Calculated properties

Within HISS, TiNi$_{3}$Au$_{2}$ (space group Cmmm) (on the lattice of TiPd3Au2) is found to have an electronic density of states near the Fermi level (within about 0.2 eV) of 0.347 states/eV per atom.
Within PET-MAD-S 1.6 (machine-learned potential), Zn$_{4}$SeTe$_{3}$ (space group Cmmm) is found to have a bulk modulus of 62 GPa.
Ca$_{3}$PtPd$_{8}$ (space group R$\bar{3}$m) was studied in TM, where its E$_{f}$ equals -0.49 eV per atom.
Fe$_{4}$Co$_{2}$SiGe (space group P$\bar{4}$m2) (+4.5% shear strain between [001] and [100]) was studied in GGA-PBEsol, where its electronic density of states near the Fermi level (within about 0.2 eV) equals 0.438 states/eV per atom, its spin polarization near the Fermi level equals 38.50 %, its maximum spin magnetic moment on a single atom equals 2.638 μB, its E$_{strain}$ equals 10.15 meV atom⁻¹ and its σ$_{shear}$ equals 6.653 GPa.
NS$_{2}$ (space group P4$_{2}$nm) (at 2 GPa) was studied in r2SCANh, where its computed E$_{g}$ (direct) equals 2.129 eV.
In5PSb4 (space group R3m) was studied in PET-OMat-S (machine-learned potential), where its bulk modulus equals 40 GPa.
In experiments on CuAlS2 (chalcopyrite), the band gap is 3.5 eV (approximate). Within rSCAN, CuAlS2 (space group P63/mmc) is found to have a computed band gap of 1.84 eV.
Within PET-OMAD-S (machine-learned potential), Ba2BiTaO6 (space group R-3) (at 2 GPa) is found to have an average volume per atom of 15.3 Å³/atom.
Zn$_{2}$Sn$_{2}$P$_{3}$Sb (space group C2) was studied in GGA-PBEsol (remark: doubtful: the gap is so narrow that the bands may be inverted), where its reciprocal of the direction-averaged inverse hole effective mass equals 0.077 m₀.
Within r²SCAN, Hf$_{8}$NiCo$_{3}$ (space group P4/mmm) (+1.5% biaxial strain in the (001) plane) is found to have a cell parameter a of 3.215 Å, a c of 20.88 Å, a density ρ of 12.80 g/cc, a mean distance to the closest neighbouring atom of 2.766 Å, a minimum distance from Hf to its nearest neighbors of 2.756 Å and a largest Hf–ligand distance in the first coordination shell of 3.215 Å.
Within r²SCAN, CaCu$_{3}$SiGe$_{3}$O$_{12}$ (space group R$\bar{3}$) is found to have a magnetic moment per atom of 0.15 μ_B/atom.
S (space group C2/c) was studied in TPSSh, where its computed E$_{g}$ (direct) equals 3.211 eV.
Within GGA-PBEsol, VFeGa (space group I4mm) is found to have an electronic density of states near the Fermi level (within about 0.2 eV) of 0.590 states/eV per atom, an average Fermi velocity of 1.984 10⁵ m/s, a VRH shear modulus G of 90.92 GPa, a polycrystalline Young's modulus (Hill) of 237.2 GPa, an elastic constant C$_{11}$ of 325.0 GPa and an elastic constant C$_{12}$ of 123.8 GPa.
Measurements on unstrained Na2O (Fm-3m) find a volume of 14.25 Å³/atom (diffraction). Na2O (space group Fd-3m) (+1% biaxial strain in the (111) plane) was studied in GGA-PBEsol, where its average volume per atom equals 41.3 Å³/atom.
In the lab, SbO2IF8 (P21/c) at ambient pressure shows a volume of 14.60 Å³/atom (diffraction). SbO$_{2}$IF$_{8}$ (space group P2$_{1}$/c) (at 4 GPa) was studied in PET-MAD-S 1.6+D3(BJ) (machine-learned potential), where its average volume per atom equals 11.8 Å³/atom.
AuRhSe$_{2}$ (space group P6$_{3}$/mmc) was studied in LDA, where its E$_{f}$ equals -0.23 eV per atom.
Cd$_{2}$SnSe$_{3}$S (space group Cm) (Cm order with 67% unlike pairs) was studied in HSE, where its energy relative to the P1 ordering equals -2.306 meV atom⁻¹.
C$_{6}$H$_{16}$Cu$_{2}$N$_{2}$O$_{12}$ (space group P$\bar{1}$) (at 1 GPa) was studied in rVV10, where its min. optical phonon freq. at Γ (imag. as negative) equals 54.57 cm⁻¹.
Er2NO (space group R-3m) was studied in r2SCAN+SOC (remark: not the ground state), where its electronic density of states near the Fermi level (within about 0.2 eV) equals 0.766 states/eV per atom, its maximum spin magnetic moment on a single atom equals 2.715 μB and its magnitude of the largest atomic orbital magnetic moment equals 0.964 μB.
Experimentally, C8H10BrNO (P-1) has a volume of 10.09 Å³/atom (295 K, diffraction). Within r2SCAN+D3(BJ), C$_{8}$H$_{10}$BrNO (space group P$\bar{1}$) is found to have an average volume per atom of 9.5 Å³/atom.
Ag$_{2}$ZnSnS$_{3}$Te (space group Cm) (Cm order with 67% unlike pairs) was studied in MS-PBEl (remark: doubtful: the gap is so narrow that the bands may be crossed or inverted), where its computed band gap equals 0.06 eV.
MgBe$_{3}$Se$_{4}$ (space group P$\bar{4}$3m) (+3% biaxial strain in the (001) plane) was studied in PET-OMat-S (machine-learned potential), where its E$_{strain}$ equals 10.52 meV atom⁻¹ and its average of the two in-plane principal stresses (tension taken as positive) equals 2.768 GPa.
Within TPSS, TiNb$_{4}$C$_{4}$ (space group I4/m) (-2% uniaxial strain along [110]) is found to have an electronic density of states near the Fermi level (within about 0.2 eV) of 0.452 states/eV per atom.
Within GGA-PBEsol, SrB$_{6}$ (space group Pm$\bar{3}$m) (-2.25% uniaxial strain along [110]) is found to have an E$_{strain}$ of 3.670 meV atom⁻¹ and a stress along the uniaxial loading direction (positive for tension) of -5.016 GPa.
CoAuCuSn$_{3}$ (space group P$\bar{3}$m1) was studied in SG4, where its electronic density of states near the Fermi level (within about 0.4 eV) equals 0.524 states/eV per atom.
Within r²SCAN, CeYAg4In2 (space group P4/mmm) (remark: doubtful: it includes the strain energy of another functional's geometry) is found to have an E$_{f}$ of -0.36 eV per atom.
Within HSE, Hf$_{2}$RuAl$_{3}$ (space group P6$_{3}$/mmc) is found to have a min. optical phonon freq. at Γ (imag. as negative) of 71.62 cm⁻¹.
Within r²SCAN, Hg$_{3}$Zn$_{3}$S$_{4}$Se$_{2}$ (space group P3m1) (-1.5% uniaxial strain along [11-20]) is found to have an E$_{strain}$ of 0.994 meV atom⁻¹ and a stress along the uniaxial loading direction (positive for tension) of -0.874 GPa.
Within SevenNet-l3i5 (machine-learned potential), InAlTe$_{2}$ (space group Cm) is found to have an E$_{f}$ of -0.36 eV per atom.
Within PET-OMat-S (machine-learned potential), Co$_{5}$AlCu (space group I4mm) is found to have a VRH shear modulus G of 65.27 GPa, a polycrystalline Young's modulus (Hill) of 173.7 GPa, an elastic constant C$_{11}$ of 262.2 GPa, an elastic constant C$_{12}$ of 84.92 GPa, an elastic constant C$_{13}$ of 164.8 GPa and an elastic constant C$_{33}$ of 185.2 GPa.
Within HSE, Fe3CoSi4 (space group R3) (+3.6% biaxial strain in the (0001) plane, other dimensions held) is found to have a computed band gap of 0.00 eV.
TiNi$_{2}$Si$_{3}$ (space group R3m) was studied in PET-OMat-S (machine-learned potential), where its min. optical phonon freq. at Γ (imag. as negative) equals 127.6 cm⁻¹.